GGA-PBEsol run on ZnSiN2 (zinc silicon nitride) [R-3m] finished: atomic volume = 8.6 Å³/atom
Stillinger-Weber (force field) run on ordered Hg0.25Zn0.75S0.75Se0.25 [P3m1] finished: atomic volume = 21.9 Å³/atom
GFN1-xTB (tight binding) run on Ge5Sn [I-4m2], +1.5% uniaxial strain along [001] finished: atomic volume = 25.6 Å³/atom
r²SCAN run on La2FeAlO6 [Fm-3m], at 7.5 GPa finished: atomic volume = 11.1 Å³/atom
GGA-PBEsol run on KBiO2 [R-3m] finished: atomic volume = 17.2 Å³/atom; vs experimental value: KBiO2 (C2/c): volume = 18.92 Å³/atom (diffraction)
GGA-PBE run on CsSn2AsBr2 [P-6m2] finished: atomic volume = 34.6 Å³/atom
PET-OMat-S (machine-learned potential) run on Si7C6Ge [Imm2], -0.8% uniaxial strain along [001] finished: atomic volume = 11.5 Å³/atom
GGA-PBEsol run on CaMgSi (calcium magnesium silicide) [Pnma], (001) biaxial strain, ε = -0.75% finished: atomic volume = 22.1 Å³/atom; vs experimental value: unstrained CaMgSi (Pnma): volume = 22.68 Å³/atom (100 K, diffraction)
GGA-PBEsol run on D019 Ti3In finished: atomic volume = 17.5 Å³/atom
GGA-PBE run on Si3Sb4 [P63/m] finished: atomic volume = 32.8 Å³/atom
GGA-PBEsol run on CdSnO3 (cadmium metastannate) [R32], (11-20) biaxial strain, ε = +0.8% finished: atomic volume = 13.1 Å³/atom
GGA-PBEsol run on Au8S [Immm], Imm2 starting structure finished: atomic volume = 18.7 Å³/atom